We ran HSE06+D3(BJ) on 4H-SnS2 (space group P63mc) and found that its calculated energy gap is 2.17 eV. Experiment gives SnS2 (P63mc) a band gap of 2.22 eV (4-layer polytype, optical absorption).
We ran r2SCAN+rVV10 on Te$_2$AsPI$_2$ (space group Pm, no. 6) and found that its calculated energy gap is 0.98 eV.
We ran HLE17 on SrBi$_2$O$_6$ (strontium bismuth oxide) (space group P$\bar{3}$1m, no. 162) and found that its calculated energy gap is 1.64 eV. When it is measured, the band gap is 1.93 eV (PbSb2O6 type).
We ran HISS+SOC on Ga3AlAsSb3 (space group Pmm2) and found that its calculated energy gap is 0.94 eV.